With SCAN+rVV10, we obtain for Al2 Ga3 P4 Sb1 (#160) (remark: doubtful: it includes the strain energy of another functional's geometry) a formation energy of -0.44 eV per atom.
Calculations on Sc substituting for Ti (site 1 of 2) in Ti (C2/m) (1 in 36) with DFT-r2SCAN yield a mean density of states in a window of roughly ±0.4 eV centred on EF of 1.272 states/eV per atom.
Calculations on a neutral Ag-on-Sn antisite defect (5-fold site) in Ag4 Ba2 Bi1 Sn3 (#115) (periodic cell with 30 atoms) with DFT-HSE06 yield a mean density of states in a window of roughly ±0.4 eV centred on EF of 0.376 states/eV per atom.
With r2SCAN+rVV10, we obtain for CaCu2Si (P63/mmc) a formation energy of -0.33 eV per atom.
With DFT-PBEsol, we obtain for Er1 Tl1 (#221) a lattice constant a of 3.762 Å, a density of 11.59 g/cm3, an average nearest-neighbor distance of 3.258 Å and a shortest interatomic contact of 3.258 Å. Experimentally, it has a = 3.704 Å (CsCl type).
With DFT-r2SCAN, we obtain for a (010)-oriented surface of Ge2 Sb2 Se1 Te4 (#8) (film thickness 5.9 Å) a calculated Eg (direct) of 1.160 eV. When Ge2 Sb2 Se1 Te4 (alloy, R-3m) is measured, the band gap is 0.59 eV (film, FTIR reflectance and ellipsometry).
With DFT-PBEsol, we obtain for a (110)-oriented surface of Ge3 Se4 (#12) (film thickness 7.1 Å) a calculated E_gap of 0.00 eV.
Calculations on a (110)-oriented surface of rutile MgF2 (#136) (film thickness 13.1 Å) with DFT-PBEsol yield a calculated E_gap of 5.95 eV. In the lab, bulk MgF2 (P42/mnm) shows a band gap of 12.0 eV.
Calculations on La2 Ni1 Sn4 (#38) with r2SCAN+rVV10 yield a calculated E_gap of 0.00 eV.
With DFT-PBEsol, we obtain for an As dopant on a N site in Al1 La3 N1 (#166) (1 in every 7 substituted) a substitutional energy of 2.48 eV.
Calculations on a (001)-oriented surface of Ir6 Ti5 Zn1 (#71) (film thickness 12.3 Å) with HSE12s yield a mean density of states in a window of roughly ±0.2 eV centred on EF of 0.578 states/eV per atom.
Calculations on Mn substituting for Sc in ScInTe3 (Cc) (1 in 6) with MS-PBEl yield a net spin magnetisation per cell of 4.076 Bohr magnetons and a highest spin moment of any atom of 4.138 Bohr magnetons.
With vdW-DF2, we obtain for a neutral Sr vacancy (site 2 of 2) in Sr2CaSnTe4 (P2/m) (32-atom cell, from the pure elements) an energy of formation of 5.28 eV.
Calculations on F substituting for O (next to 1 Ga and 1 Nb) in Ba2GaNbO6 (P4/mmm) (1 in 24) with DFT-HSE06 yield a calculated gap between the highest occupied and lowest unoccupied levels of 0.000 eV.
Calculations on Ir8 Pd1 (#139) with PET-MAD-S 1.6 (machine-learned potential) yield a formation energy of 0.05 eV per atom.
With DFT-r2SCAN, we obtain for Cd3 Hg6 S4 Te6 Zn1 (#6) a formation energy of -0.36 eV per atom.